[LDA] rubidium lutetium chloride (Rb3LuCl6) (No. 148): theoretical band gap = 4.93 eV
[HSE06] magnesium lead tin telluride (MgPbSn2Te4) (No. 10), +1.5% biaxial strain in the (001) plane: theoretical band gap = 0.24 eV
[DD-r2SCANH] RbKZnSn intermetallic (No. 11), +1.2% biaxial strain in the (001) plane: theoretical band gap = 0.94 eV
[HSE06] In4Ca2S5O3 (No. 8): theoretical band gap = 2.11 eV
[evGW0@r2SCAN] Ba2LaAsO6 (Fm-3m): theoretical band gap = 5.95 eV
[LAK] 10H-silicon carbide (No. 156), +1% biaxial strain in the (10-10) plane: theoretical band gap = 2.68 eV [measured: unstrained SiC (4H, P63mc): band gap = 3.2 eV (298 K)]
[HSE12] NbRh2Hg intermetallic (No. 139), +2% biaxial strain in the (001) plane: theoretical band gap = 0.00 eV
[MS2] strontium bismuth iodide (Sr2BiI) (No. 166), on the lattice of Ca2BiI: theoretical band gap = 0.59 eV
[HISS] calcium cadmium zinc selenide (CaCd2ZnSe4) (No. 160): theoretical band gap = 2.17 eV
[LDA] Li2ZnSnS4 (I-42m): theoretical band gap = 1.71 eV [measured: Li2ZnSnS4 (phase not stated): band gap = 2.87 eV]
[HSE06] CaMg3Zn intermetallic (No. 107): theoretical band gap = 0.00 eV
[PBEsol] Sr3Al2As4 (C2/c), at 1 GPa: theoretical band gap = 1.06 eV
[LDA] cadmium sulfide (No. 160), +1.5% biaxial strain in the (0001) plane: theoretical band gap = 1.15 eV [measured: unstrained CdS (hexagonal, P63mc): band gap = 2.42 eV]
[evGW@r2SCAN] barium dititanate (No. 59): theoretical band gap = 6.57 eV [measured: BaTi2O5 (C2): band gap = 3.4 eV (single crystal, optical absorption edge)]
[HSE06] ScPt2Cd intermetallic (No. 119), on the lattice of ScPt2In: theoretical band gap = 0.00 eV
[HSEsol] HfPt2 intermetallic (No. 139): theoretical band gap = 0.00 eV
[vdW-DF3-opt1] H2InBr5 (No. 1): theoretical band gap = 2.60 eV
[HSEsol] TiPt4Al3 intermetallic (No. 139): theoretical band gap = 0.00 eV
[r2SCAN+D3(BJ)] Sc4O4IBr3 (No. 8): theoretical band gap = 2.33 eV
[r2SCAN+rVV10] pyrochlore indium disilicate: theoretical band gap = 2.68 eV
[evGW0@r2SCAN] magnesium copper gallium selenide (MgCuGaSe3) (No. 8): theoretical band gap = 1.20 eV
[optB86b-vdW] magnesium manganese mercury sulfide (Mg3Mn2HgS6) (No. 156) (remark: not the ground state): theoretical band gap = 0.55 eV
[HSE06+D3(BJ)] hafnium titanium niobium selenide (HfTiNbSe6) (No. 146): theoretical band gap = 0.00 eV
[WC] indium gallium nitride (In2GaN3) (No. 164), at 20 GPa: theoretical band gap = 0.79 eV